[PBE+D3(BJ)] ZrHf2S3Se3 in Cm, monoclinic: minimum optical phonon frequency ω_min at the Γ point (imaginary modes negative) = 53.60 cm-1
[r2SCAN+D3(BJ)-ATM] Cd4CsP3 in R-3m, rhombohedral: ΔEf = -0.29 eV per atom
[PBE+D3] chalcopyrite CuInSe2 in I-42d, neutral Cu-on-In antisite, 32-atom cell, from the pure elements (remark: doubtful: it includes the strain energy of another functional's geometry): E_form = 1.05 eV
[PBEsol] MnFe6 in C2/m: length of lattice vector a = 8.821 Å, b lattice parameter = 2.778 Å, lattice constant c = 6.252 Å, density = 8.537 g cm⁻³, avg. NN distance rNN = 2.407 Å, angle between the a and c axes of the conventional cell = 98.08 deg
[PBE+D3] BiSb3Te6 in Cm, monoclinic, neutral Te vacancy defect (next to 2 Bi), 30-atom cell, chemical potentials of the pure elements (remark: doubtful: it includes the strain energy of another functional's geometry): E_form = 1.02 eV
[PBEsol] Sn3N2P2 in P21/m, C substituting for P (5-fold site), 1 in 8 (remark: doubtful): average DOS within approximately ±0.4 eV of the Fermi level = 0.132 states/eV per atom
[r2SCAN] Sc3InN4 in Pmmm: average volume per atom = 11.8 Å³ per atom
[PBEsol] vanadium aluminium carbide MAX phase, N atom occupying a C lattice site, site fraction 1/8: substitution energy E_sub = -1.43 eV
[PBEsol] rock-salt scandium monosulphide in Fm-3m, cubic: average volume per atom = 17.0 Å³ per atom; vs lab value: volume = 17.23 Å³/atom (diffraction)
[PBEsol] fcc palladium (111) surface, 11.2 Å thin film: avg. NN distance rNN = 2.733 Å, film thickness (nucleus to nucleus) = 8.932 Å, shortest interatomic distance = 2.730 Å
[revPBE] Sn2GeSeTe2 (11-20) surface in P3m1, trigonal, 4.3 Å thin film: E_vac − E_VBM = 4.51 eV
[PBEsol] GST-124, neutral Te vacancy defect (next to 6 Sb) in a sheet, 28-atom simulation cell (remark: doubtful): workfunction = 4.40 eV